HSE06 run on BaCaCdAs2 (100) surface (space group No. 36), 8.8-Å-thick slab finished: surface energy = 0.81 J/m²
HSE06 run on PtPd2Ag3 (space group No. 164), neutral Pt on the Ag site (PtAg), supercell size: 36 atoms, reference: pure elements (remark: doubtful: it includes the strain energy of another functional's geometry) finished: formation energy = 0.21 eV
BLYP run on lacunar spinel V4GeSe8 (001) surface, 10.0-Å-thick slab (remark: doubtful: it includes the strain energy of another functional's geometry) finished: surface energy = -0.07 J/m²
MACE-MPA-0 (machine-learned potential) run on Ba6Cu3Al2Ga19 (space group No. 1), near pair finished: interaction energy of the pair (negative for attraction) = 0.132 eV
r2SCAN run on YbNiAl (space group P-62m), (10-10) surface, 22.8 Å film finished: mean distance to the nearest neighbour = 2.636 Å, distance between the film's outermost nuclei = 22.54 Å, shortest distance between two atoms = 2.459 Å
PBEsol run on SrCd6Zn3Ag (space group No. 187) finished: formation energy = -0.12 eV per atom
PBEsol+D3(BJ) run on cadmium(II) iodide (space group No. 164), 2D slab, 3-layer finished: ionization potential = 6.35 eV
LDA run on TiMnRh2 (space group P4/mmm), (110) surface, 8.7 Å film finished: net magnetic moment = 1.07 μB per atom
RS-DDH run on orthorhombic calcium titanium oxide, Bi substituting for Ti (BiTi), site fraction 1/8 (remark: doubtful) finished: net spin moment of the cell = 0.500 μB, largest spin moment on one atom = 0.086 μB
RS-DDH run on Ca2AlTaO6 (space group No. 14) finished: calculated widest gap near the Fermi level = 6.693 eV, calculated gap between filled and empty levels = 6.693 eV
MACE-MPA-0+D3(BJ) (machine-learned potential) run on HfZrTiPtS8 (space group No. 10) finished: formation energy = -1.23 eV per atom
TASK run on In2TeS, sheet (remark: doubtful) finished: ionization potential = 5.99 eV
HSE06 run on InGa3Se4Te2 (space group Cm), neutral Te vacancy (next to 1 Ga and 2 In), 30-atom cell, from the pure elements (remark: doubtful: it includes the strain energy of another functional's geometry) finished: formation energy = 1.65 eV
r2SCAN run on Ta2Mo2WCrN6 (space group No. 8) finished: volume = 10.0 Å³ per atom
HSE06 run on Ca3Y3P3Te2S (space group No. 8) finished: shear modulus (Hill average) = 41.53 GPa, Young's modulus (Hill average) = 101.3 GPa, energy of mixing from CaYPTe and CaYPS in the R3m structure = 23.42 meV/atom, Poisson's ratio (Hill average) = 0.220, longitudinal speed of sound in a polycrystal = 5.322 km/s, transverse speed of sound in a polycrystal = 3.190 km/s
r2SCAN run on Ti2TaMoPt4Al8 (space group Fmm2) finished: calculated band gap = 0.00 eV
PBEsol run on Au2Ag8In (space group C2/m), (001) surface, 6.2 Å film finished: work function = 4.53 eV
HSE06 run on Ac2Cu2O5 (space group C2/m), (001) surface, 9.8 Å film finished: work function = 2.21 eV
HISS run on Ta2Ru3IrAl2 (space group P4mm), (110) surface, 10.8 Å film finished: calculated band gap = 0.00 eV
r²SCAN+rVV10 run on wolframite-type gallium tantalate finished: calculated band gap = 4.11 eV [lab value: band gap = 4.61 eV (powder, diffuse reflectance)]
DSH run on GaAl3P2As2 (space group No. 156) finished: calculated widest gap near the Fermi level = 2.305 eV, calculated gap between filled and empty levels = 2.305 eV
WC run on CaAu2GaGe (100) surface (space group No. 129), 4.3-Å-thick slab (remark: doubtful: it includes the strain energy of another functional's geometry) finished: surface energy = 0.91 J/m²
SCAN+rVV10 run on InGa6P7 (space group Imm2), neutral P interstitial, 28-atom cell, from the pure elements (remark: doubtful: it includes the strain energy of another functional's geometry) finished: formation energy = 3.43 eV
rev-vdW-DF2 run on MgAcGeI (space group No. 12) finished: lattice constant a = 7.927 Å, lattice constant b = 4.579 Å, lattice constant c = 14.94 Å, density = 5.609 g/cm³, mean distance to the nearest neighbour = 3.028 Å, mean distance from I to its 3 nearest neighbours = 3.420 Å